First-principles data

Formula & Symmetry & Method & Formation energy [eV per atom] & measured \\
\hline
TlBiHgF$_6$ & P$\bar{6}$, no. 174 & HSE06 & -2.0 & - \\
ordered Hf$_{0.25}$Ti$_{0.75}$C & Cmmm, no. 65 & r²SCAN & -1.0 & - \\
CsSiCl3 & R3m & r²SCAN & -1.5 & - \\
K$_4$Ra$_2$SnAs$_4$ & P6$_3$cm, no. 185 & r2SCAN+rVV10 & -0.8 & - \\
Fe$_8$Rh$_{11}$ & I4/mmm, no. 139 & r²SCAN & -0.2 & - \\
Tl$_2$HgSe$_4$ & Pmn2$_1$, no. 31 & r2SCAN+rVV10 & -0.2 & - \\
Gd$_2$PdCd & Fm$\bar{3}$m, no. 225 & PBE & -0.5 & - \\
B2 YbMg & - & r²SCAN & -0.1 & - \\
B27 FeB & - & r²SCAN & -0.2 & formation enthalpy -71.2 kJ/mol, or -0.369 eV/atom (powder, 298 K) \\
Ba$_4$CoFe$_3$O$_{11}$ & P4/mmm, no. 123 & r²SCAN & -2.2 & - \\
HfCuSn & P6$_3$/mmc, no. 194 & r²SCAN & -0.3 & - \\
Ra$_3$Er$_4$O$_9$ & R$\bar{3}$, no. 148 & r²SCAN & -3.5 & - \\
CoIr$_2$Zn & P$\bar{6}$m2, no. 187 & PBEsol & -0.1 & - \\
CsMnF$_4$ & P4/mbm, no. 127 & PBE & -2.6 & - \\
WON & P21/c & r²SCAN & -1.2 & - \\
Re$_5$MnB$_2$ & Amm2, no. 38 & r²SCAN & -0.2 & - \\
TlGdBr6 & F222 & r2SCAN+rVV10 & -1.3 & - \\
ScSbO$_4$ & Cmmm, no. 65 & PBE & -2.3 & - \\
SrNbN$_2$ & P4/nmm, no. 129 & r²SCAN & -1.2 & - \\
Y2RuGa3 & R-3m & r²SCAN & -0.6 & - \\
orthorhombic MoB & - & r²SCAN & -0.5 & MoB (phase not stated): formation enthalpy -21 kcal/mol (298 K) \\
Ti2Ta5Ga3C4 & Pmma & PBEsol & -0.7 & - \\
BaCl2·2H2O & C2/c & r²SCAN & -1.7 & BaH4(ClO)2 (P21/c): formation enthalpy -1460 kJ/mol (table of standard values taken from Lange's Handbook) \\
BaCo$_2$O$_3$ & Imm2, no. 44 & r2SCAN+U & -1.8 & - \\